In experiments on ScSb (Fm-3m), the formation enthalpy is -224 kJ/mol (298 K, direct synthesis calorimetry). NaCl-type ScSb was studied in revPBE, where its ΔE_f equals -0.9 eV per atom.
Within PET-OMat-S (machine-learned potential), BaMnSn2 (space group I4/mmm) is found to have a bulk modulus B of 31 GPa.
Zr4In2BO (space group P-3m1) was studied in AM05 (remark: doubtful: it includes the strain energy of another functional's geometry), where its ΔE_f equals -1.0 eV per atom.
Within PET-OMat-S (machine-learned potential), Ti2CoCu (space group P21/m) is found to have a ΔE_f of -0.2 eV per atom.
Ba2ZrTiSe6 (space group P-3m1) was studied in PET-OMAD-S (machine-learned potential), where its single-crystal elastic constant C11 equals 76.00 GPa, its single-crystal elastic constant C12 equals 29.87 GPa, its single-crystal elastic constant C13 equals 15.10 GPa, its single-crystal elastic constant C33 equals 82.76 GPa and its single-crystal elastic constant C44 equals -4.64 GPa.
GeBi2Ga2Te7 (space group P-3m1) was studied in rVV10, where its lattice parameter a equals 4.311 Å, its unit cell dimension c equals 23.63 Å, its crystal density equals 6.651 g/cm^3 and its average nearest-neighbor distance equals 2.995 Å.
SnSi3C4 (space group P3m1) (-3% biaxial strain in the (0001) plane) was studied in LAK, where its E_strained − E_unstrained equals 35.91 meV/atom and its direction-averaged in-plane stress σ_ip (positive for tension) equals -16.94 GPa.
antiperovskite La3AlN was studied in WC, where its N(E) within ~0.2 eV of E_F equals 0.538 states/eV per atom.
HfSnO4 (space group P-4m2) was studied in revPBE, where its average volume per atom equals 12 A^3/atom.
In experiments on HfN (Fm-3m), the volume is 11.53 Å³/atom (diffraction). rock-salt HfN (space group Fm-3m) was studied in DFT (PBE), where its average volume per atom equals 12 A^3/atom.
Within DFT (PBEsol), a two-dimensional structure of SnGeSSe (+2% uniaxial strain along a shortest lattice vector, other dimensions held) is found to have an average nearest-neighbor distance of 2.534 Å, a geometric thickness (center to center of the outermost atoms) of 8.060 Å, a shortest Ge–neighbor distance in the first coordination shell of 2.387 Å and a distance from germanium to the furthest atom in its first coordination sphere of 2.661 Å.
Within DFT (PBE), PdNiGe2 (space group Pmn21) (+3.6% biaxial strain in the (001) plane) is found to have a lattice parameter a of 3.682 Å, a lattice parameter b of 5.832 Å, a unit cell dimension c of 5.841 Å, a crystal density of 8.219 g/cm^3, an average nearest-neighbor distance of 2.454 Å and a shortest Pd–neighbor distance in the first coordination shell of 2.454 Å.